Simulation summary

palladium sulfide (P6_3/mmc), biaxial ε∥ = -1%, (0001) plane / DFT-LDA (remark: doubtful) / mean magnitude of the group velocity on the Fermi surface: 3.520 10⁵ m/s
Ti2CuAl2 (I4mm), biaxial ε∥ = -1%, (001) plane / r²SCAN / atomic volume: 15 Å^3/atom
germanium tetrafluoride (C2/c), biaxial ε∥ = +1%, (010) plane / rVV10 / conduction-band effective mass: 0.72 m0
C12H10CuN12 (P-1) / r2SCAN+D3(BJ) / atomic volume: 10 Å^3/atom; vs expt.: volume = 10.92 Å³/atom (293 K, diffraction)